DFT results

## Be₂TaSi₂ (I4/mmm, No. 139)
r2SCAN results
V/N: 12.7 Å³ per atom

## AlBe₅C₃ (R-3m, No. 166)
r2SCAN results
V/N: 7.8 Å³ per atom

## iron monoxide (P2₁/m, No. 11), start: HSE06
spin-polarised G0W0@HSE06 (with PBE+U's spin-orbit coupling added) results
SOC-corrected G₀W₀ bandgap (HSE06 starting point): 1.61 eV
exchange splitting of the conduction band minimum from G0W0 on top of HSE06 including spin-orbit coupling: 0.00 eV
E(lowest empty d) − E_CBM (G₀W₀/HSE06 + SOC): 2.23 eV

## calcium tellurite (P4₁, No. 76)
r2SCAN results
V/N: 15.8 Å³ per atom
expt.: CaTeO3 (P-1): volume = 16.44 Å³/atom (250 K, diffraction)

## Ge₅B₂O₇Te₆ (C2, No. 5)
PBE results
calculated min. direct gap: 1.41 eV

## Ni₄Th₃Sb₄ (I-42m, No. 121)
r2SCAN results
V/N: 24.5 Å³ per atom

## RuCoO₄ (Cmmm, No. 65)
r2SCAN+U results
E_form: -1.16 eV per atom

## AgNa₃S₂ (R-3c, No. 167)
r2SCAN results
theoretical density: 2.88 g/cc
ΔE vs. competing phases: 34 meV/atom
atomization energy per atom: 3.00 eV per atom

## MgAgAs-type SnAuSc
r2SCAN+rVV10 results
magnetization M: 0.00 μ_B/atom

## barium dichloride (P-62m, No. 189)
r2SCAN0 results
E_form: -3.01 eV per atom
expt.: BaCl2 (Pnma): formation enthalpy = -2.966 eV/atom

## Pd₅Bi₂O₈ (P-4m2, No. 115)
r2SCAN+rVV10 results
V/N: 13.0 Å³ per atom

## Au₂YLaGe₂ (P-6m2, No. 187)
r2SCAN results
theoretical density: 9.47 g/cc
ΔE vs. competing phases: 6 meV/atom
atomization energy per atom: 4.72 eV per atom
D(E_F): 0.45 per eV per atom

## RbCu3O2 (P-3m1)
r2SCANh results
V/N: 19.6 Å³ per atom

## Li2Mn2OTe2 (Cmcm)
a test of r2SCAN's magnetic order (no splitting calculated) results
HSE06 mean altermagnetic band splitting: 0.000 eV

## Sn₃Ge₂As₂Te₅ (Cm, No. 8)
rev-vdW-DF2 results
E_form: -0.13 eV per atom

## NiVO₆H₆ (P1, No. 1)
r2SCAN+U+rVV10 results
magnetization M: 0.00 μ_B/atom

## In₃La (Pm-3m, No. 221)
r2SCAN results
theoretical density: 7.41 g/cc
atomization energy per atom: 3.37 eV per atom
D(E_F): 0.576 per eV per atom

## RbMnCl4 (P21/c)
r2SCAN+U+rVV10 results
magnetization M: 0.67 μ_B/atom

## MgIn2Te2I2 (P3m1)
r2SCAN+rVV10 results
V/N: 35.5 Å³ per atom

## AlNi₄Y (Cmmm, No. 65)
r2SCAN results
magnetization M: 0.00 μ_B/atom

## GaAsO4 (Imma), no spin
r2SCAN+U results
theoretical density: 5.56 g/cc
expt.: GaAsO4 (hexagonal, P3121): density = 4.2 g/cm³

## Mn₂GeO₆ (P2₁, No. 4)
r2SCAN results
E_form: -1.94 eV per atom

## BaCrBO₆C (R3c, No. 161)
PBE results
theoretical density: 4.11 g/cc
ΔE vs. competing phases: 55 meV/atom
atomization energy per atom: 6.07 eV per atom

## BiCsS₂ (P2₁/m, No. 11)
r2SCAN+rVV10 results
theoretical density: 5.52 g/cc
ΔE vs. competing phases: 36 meV/atom
atomization energy per atom: 3.27 eV per atom